Calculated properties

chalcopyrite magnesium silicon phosphide (#122), substitutional Ge impurity at the P site (Ge$_{P}$), 1/20 substitution; DD-r2SCANH; calculated max. energy gap near E$_F$ 1.398 eV; calculated HOMO-LUMO gap 1.398 eV; total magnetization of the cell 1 μB; largest atomic spin magnetic moment 0.261 μB [lab value: undoped MgSiP2 (chalcopyrite, I-42d): band gap = 2.34 eV (UV-vis-NIR transmittance)]
monoclinic Bi$_2$Se$_3$O$_{10}$ (#15); DD-r2SCANH; calculated max. energy gap near E$_F$ 5.844 eV; calculated HOMO-LUMO gap 5.844 eV
tetragonal copper indium telluride (#122), substitutional Cr impurity at the In site (Cr$_{In}$), 1/8 substitution; HSE06 hybrid DFT; calculated max. energy gap near E$_F$ 0.338 eV; total magnetization of the cell 2.988 μB; largest atomic spin magnetic moment 3.704 μB [lab value: undoped CuInTe2 (chalcopyrite, I-42d): band gap = 0.95 eV (298 K)]
tetragonal Mg$_2$CuGaSe$_4$ (#121); DFT-LDA; calculated max. energy gap near E$_F$ 0.903 eV; calculated HOMO-LUMO gap 0.903 eV
enargite-type copper thiophosphate; DD-r2SCANH; calculated max. energy gap near E$_F$ 2.159 eV; calculated HOMO-LUMO gap 2.159 eV
monoclinic LaAlTa$_2$O$_8$ (#8), neutral Ta vacancy (V$_{Ta}$) (site 1 of 2), supercell of 24 atoms; HSE06 hybrid DFT; calculated max. energy gap near E$_F$ 2.776 eV; calculated HOMO-LUMO gap 1.891 eV; total magnetization of the cell 1 μB; largest atomic spin magnetic moment 0.744 μB
rhombohedral MgCdZn$_4$S$_6$ (#146), substitutional Hg impurity at the Cd site (Hg$_{Cd}$), 1/4 substitution; DFT (PBEsol); calculated max. energy gap near E$_F$ 1.929 eV; calculated HOMO-LUMO gap 1.929 eV
triclinic SrCaZn$_2$As$_3$ (#2), neutral Zn-on-Ca antisite defect (Zn$_{Ca}$), supercell of 28 atoms; HISS; calculated max. energy gap near E$_F$ 1.095 eV; calculated HOMO-LUMO gap 1.095 eV
monoclinic Ba$_2$SiSSe$_3$ (#11), substitutional P impurity at the Se site (P$_{Se}$) (site 1 of 2), with 4.17% phosphorus; r2SCAN meta-GGA; calculated max. energy gap near E$_F$ 1.963 eV; calculated HOMO-LUMO gap 0.744 eV
orthorhombic AlB$_4$N$_5$ (#44), neutral Al vacancy (V$_{Al}$), supercell of 50 atoms; DD-r2SCANH; calculated max. energy gap near E$_F$ 3.242 eV; calculated HOMO-LUMO gap 1.474 eV; total magnetization of the cell 1 μB; largest atomic spin magnetic moment 0.316 μB
monoclinic BaIn$_2$O$_4$ (#11), substitutional Pb impurity at the In site (Pb$_{In}$) (site 1 of 2), 1/8 substitution; r2SCAN meta-GGA; calculated max. energy gap near E$_F$ 1.527 eV; calculated HOMO-LUMO gap 0.000 eV [lab value: undoped BaIn2O4 (monoclinic, P21/c): band gap = 2.8 eV (powder, diffuse reflectance)]
monoclinic ordered HfS$_{0.5}$Se$_{1.25}$Te$_{0.25}$ (#6), neutral Te vacancy (V$_{Te}$), supercell of 48 atoms; HSE06+D3(BJ) (remark: doubtful: the moment doesn't fit the electron count, so bands are partly filled on this k-mesh); calculated max. energy gap near E$_F$ 0.961 eV; calculated HOMO-LUMO gap 0.000 eV; total magnetization of the cell 0.506 μB; largest atomic spin magnetic moment 0.145 μB
monoclinic yttrium oxyorthogermanate (#15), substitutional Co impurity at the Ge site (Co$_{Ge}$), 1/4 substitution; DFT (PBEsol); calculated max. energy gap near E$_F$ 1.607 eV; calculated HOMO-LUMO gap 0.735 eV
MgMo3S4 (P-1); DFT-LDA; calculated max. energy gap near E$_F$ 1.059 eV; calculated HOMO-LUMO gap 1.059 eV
HgZn4Te5 (I-4m2), S substituting for Te (site 1 of 3), 1 in 25; r2SCAN meta-GGA; calculated max. energy gap near E$_F$ 1.113 eV; calculated HOMO-LUMO gap 1.113 eV
Ba2LaRuO6 (R-3), F on the O site, 1 out of 18; optB88-vdW (remark: not the ground state); calculated max. energy gap near E$_F$ 1.052 eV; calculated HOMO-LUMO gap 0.000 eV
monoclinic CdGa$_5$Al$_5$O$_{16}$ (#8); HSE06 hybrid DFT; calculated max. energy gap near E$_F$ 4.363 eV; calculated HOMO-LUMO gap 4.363 eV
cubic calcium pyroniobate (#227), substitutional Cu impurity at the Nb site (Cu$_{Nb}$), 1/8 substitution; HSE06 hybrid DFT (remark: doubtful); calculated max. energy gap near E$_F$ 1.820 eV; total magnetization of the cell 0.000 μB; largest atomic spin magnetic moment 1.160 μB [lab value: undoped Ca2Nb2O7 (phase not stated): band gap = 4.3 eV (powder)]
monoclinic CaMgF$_4$ (#15), neutral Mg vacancy (V$_{Mg}$), supercell of 24 atoms; r2SCAN meta-GGA (remark: doubtful: the moment doesn't fit the electron count, so bands are partly filled on this k-mesh); calculated max. energy gap near E$_F$ 6.334 eV; calculated HOMO-LUMO gap 0.000 eV
rhombohedral YSc$_2$AlO$_6$ (#146), neutral Sc vacancy (V$_{Sc}$) (site 2 of 2), supercell of 40 atoms; HSE06 hybrid DFT; calculated max. energy gap near E$_F$ 4.133 eV; calculated HOMO-LUMO gap 1.817 eV; total magnetization of the cell 3 μB; largest atomic spin magnetic moment 0.526 μB
Ga2Al2PAs3 (Pmm2); r2SCAN meta-GGA; calculated max. energy gap near E$_F$ 1.560 eV; calculated HOMO-LUMO gap 1.560 eV
monoclinic Co$_2$AsO$_4$Cl (#11); HISS; calculated max. energy gap near E$_F$ 5.465 eV; calculated HOMO-LUMO gap 5.465 eV; largest atomic spin magnetic moment 2.699 μB
InAlP2 (Pm), Se substituting for P (site 1 of 6), 1 in 12; vdW-DF3-opt1; calculated max. energy gap near E$_F$ 1.214 eV; calculated HOMO-LUMO gap 0.000 eV [lab value: Al0.5In0.5P (alloy, F-43m): smallest direct gap = 2.69 eV (film, 5 K)]
monoclinic lithium orthoantimonate (#13), substitutional S impurity at the O site (S$_{O}$) (6-fold site), with 12.5% sulfur; DFT (PBEsol); calculated max. energy gap near E$_F$ 2.244 eV; calculated HOMO-LUMO gap 2.244 eV